According to r2SCAN+rVV10, KGdS2 [R-3m] has a heat of formation of -2.16 eV per atom.

According to r2SCAN+rVV10, Ag5Cl7 [P-1] has a heat of formation of -0.65 eV per atom.

Measurements on Cu8GeS6 (Pmn21) find a formation enthalpy of -433.2 kJ/mol (EMF with Cu4RbCl3I2 solid electrolyte). According to r2SCAN meta-GGA, Cu8GeS6 [Pmn21] has a heat of formation of -0.25 eV per atom.

According to r2SCAN meta-GGA, V3TcB4 [Pmm2] has a heat of formation of -0.80 eV per atom.

At the HSE06+D3 level, ZnInSbTe [R3m] shows a heat of formation of -0.28 eV per atom.

At the r2SCAN+rVV10 level, Cd4Te2SeS [I-42m] shows a heat of formation of -0.61 eV per atom.

At the r2SCAN meta-GGA level, Zr4TiN5 [R-3m] shows a heat of formation of -1.91 eV per atom.

According to r2SCAN meta-GGA, TaMoN [P4/nmm] has a heat of formation of -0.89 eV per atom.

According to r2SCAN meta-GGA, Mg3FeAl9Si5 [P-62m] has a heat of formation of -0.07 eV per atom.

According to r2SCAN+rVV10, HfTiN2 [P4/mmm] has a heat of formation of -1.97 eV per atom.

According to DFT (PBEsol), CaNb2Tc3 [P4/mmm] has a heat of formation of 0.06 eV per atom.

At the r2SCAN+rVV10 level, TeSO4 [Cc] shows a heat of formation of -1.11 eV per atom.

In the lab, Cu3AsS4 (enargite, Pmn21) shows a formation enthalpy of -179 kJ/mol (298.15 K). According to r2SCAN meta-GGA, Cu3AsS4 [I-42m] has a heat of formation of -0.29 eV per atom.

According to r2SCAN0, NaLuGeO4 [Pnma] has a heat of formation of -2.71 eV per atom.

Experiment gives Y2Ti2O7 (Fd-3m) a formation enthalpy of -3874 kJ/mol (298 K). At the r2SCAN+rVV10 level, pyrochlore yttrium dititanate shows a heat of formation of -3.71 eV per atom.

According to r2SCAN meta-GGA, Ti3VMo [P21/m] has a heat of formation of -0.05 eV per atom.